With r2SCAN, we obtain for W4V5S in No. 63 a formation energy per atom of -0.27 eV/atom.

Calculations on MgIn7V7O32S in No. 1 with r2SCANh yield a mean atomic volume of 13.2 Å^3/atom.

With r2SCAN+U, we obtain for IrNi16LiO18 in No. 162 a G of 93 GPa and an E of 242 GPa.

Calculations on Pd7CuS8 in No. 10 with r2SCAN yield a formation energy per atom of -0.43 eV/atom.

With r2SCAN+U, scaled to measurement, we obtain for perovskite SnCaO3 a r2SCAN+U-derived photon energy of Mn(II) emission of 2.01 eV.

With HSE06, we obtain for TiSi11N16 in No. 6 a formation energy per atom of -1.18 eV/atom.

With r2SCAN, we obtain for Pt4YBa in No. 166 a net spin moment of 0.00 Bohr magnetons per atom.

With r2SCAN+rVV10, we obtain for HfInCuS3 in No. 63 (elements: Cu and In) a ΔE for the lowest-energy Cu↔In site swap of 1.69 eV.

Calculations on Pd2YSi in No. 62 with PBEsol yield a mean atomic volume of 17.1 Å^3/atom.

Calculations on Zr2CO in No. 194 with r2SCAN yield a bulk modulus K of 211 GPa.

Calculations on the RhMnB2(111) surface in No. 38 (slab: large) with RPBE yield an Ead of O using RPBE of -0.33 eV.

With r2SCAN+rVV10, we obtain for Rb4LiSc2CuP4 in Pmm2 a formation energy per atom of -0.59 eV/atom.

Calculations on SnIn6Pb11Te12I6 in No. 8 with r2SCAN+rVV10 yield a mean atomic volume of 34.5 Å^3/atom.

With r2SCAN+U, we obtain for LiMn4P3O12 in No. 62 a formation energy per atom of -2.45 eV/atom.

With r2SCAN, we obtain for Li3TeF in No. 221 a mean atomic volume of 14.8 Å^3/atom.

Calculations on Ni7Ge3 in No. 15 with r2SCAN yield a bulk modulus K of 180 GPa.

Calculations on W4Si8N16F in P63/mmc with r2SCAN yield a formation energy per atom of -1.12 eV/atom.

With r2SCAN+rVV10, we obtain for Ga9K7S16 in No. 1 a net spin moment of 0.00 Bohr magnetons per atom.

Calculations on the (10-14) surface of NaNdSe2 in R-3m with r2SCAN+rVV10 yield a surface energy of 0.53 J m⁻².

With r2SCAN, we obtain for Ta2Ba4S9 in No. 13 a bulk modulus K of 43 GPa.

With r2SCAN+D4, we obtain for TaTe2 in No. 12 a mean atomic volume of 27.0 Å^3/atom.

Calculations on the Zr19N20(0001) surface in No. 166 with r2SCAN yield a surface energy of 0.21 J m⁻².

With r2SCAN+rVV10, we obtain for SnGe6Si in I-4 a mean atomic volume of 23.5 Å^3/atom.

With r2SCAN, we obtain for PdNi6Si in No. 123 a bulk modulus K of 215 GPa.

With r2SCAN, we obtain for the AgTa2(001) surface in No. 12 a surface energy of 0.88 J m⁻².

With r2SCAN, we obtain for Al36Fe17 in No. 123 (NSP calculation) a calculated bandgap energy of 0.00 eV.

With r2SCAN, we obtain for Zr2LiN3 in No. 71 an Eb (hydrogenic donor) of 2.5 meV, a hydrogenic donor radius of 53.6 Å and an effective static dielectric constant seen by a point charge of 53.4.

Calculations on MoBTe3 in No. 164 with r2SCAN+D4 yield a G of 28 GPa and an E of 66 GPa.

Calculations on Al4InN5 in No. 36 with evGW0 yield a calculated bandgap energy of 4.87 eV. Measurements on Al0.8In0.2N (alloy, P63mc) find a band gap of 4.44 eV (film, in the basal plane, 300 K, spectroscopic ellipsometry).

Calculations on Bi3O4Cl in No. 13 with r2SCAN+rVV10 yield a net spin moment of 0.00 Bohr magnetons per atom.

With r2SCANh, we obtain for Ag24PaO32P7 in No. 197 a mean atomic volume of 13.8 Å^3/atom.

With r2SCAN, we obtain for Rh3Mn4Te4 in No. 160 (remark: another defect is cheaper) a minimum swap energy ΔE_swap over pairs of unlike atoms of 1.30 eV.